DFT results

Hf3Mo2WC3N3 in P31m / MACE-MPA-0 (machine-learned potential) / average volume per atom 11.3 Å³/atom
Li2CdGeO4 in C2221 / DFT (PBE) / average volume per atom 12.9 Å³/atom [observed: Li2CdGeO4 (Pmn21): volume = 11.65 Å³/atom (diffraction)]
C40 vanadium disilicide / PET-OMat-S (machine-learned potential) / average volume per atom 12.8 Å³/atom [observed: volume = 12.82 Å³/atom (diffraction)]
monoclinic Al₂Ga₂PAs₂Sb in P2 / PET-OMat-S (machine-learned potential) / average volume per atom 24.5 Å³/atom
defect chalcopyrite ZnGa2Te4 in I-4 / WC / average volume per atom 29.5 Å³/atom
cubic Li₄Zn₄Sb₃P in P4̄3m / DFT (PBEsol) / average volume per atom 19.4 Å³/atom
hexagonal HfZrN₂ in P6̄m2 / PET-OMAD-S (machine-learned potential) / average volume per atom 11.5 Å³/atom
alpha-quartz silicon(IV) oxide in P3₂21 / DFT (PBEsol) / average volume per atom 12.8 Å³/atom [observed: volume = 12.58 Å³/atom (298 K, diffraction)]
Mg4SnGeSi2N8 in P1 / DFT (PBEsol) / average volume per atom 11.7 Å³/atom
4H-metallic silver / DFT (PBEsol) / average volume per atom 16.7 Å³/atom [observed: volume = 18.04 Å³/atom (diffraction)]
triclinic HfZrTi₆O₁₆ in P1 / DFT (PBE) (remark: doubtful: the cells may differ in a second way, such as a distortion that only some of them made, so their differences needn't come from the stated change) / average volume per atom 12.4 Å³/atom
NaCl-type erbium monophosphide / CHGNet 0.3.0 (machine-learned potential) (remark: not the ground state) / average volume per atom 22.1 Å³/atom